Simulation summary

At the DFT-LDA level, wadeite-type potassium tetrasilicate shows a lattice parameter a of 6.517 angstrom and a unit-cell edge length c of 9.486 angstrom. Experiment gives it a = 6.612, c = 9.51 Å (diffraction).
At the DFT (PBE) level, Cs2ZnGe3Se8 in P212121 shows a lattice parameter a of 7.723 angstrom, a b-axis lattice constant of 13.803 angstrom and a unit-cell edge length c of 17.936 angstrom. When it is measured, a = 7.576, b = 12.619, c = 17.654 Å (293 K, diffraction, on the paper's own axes).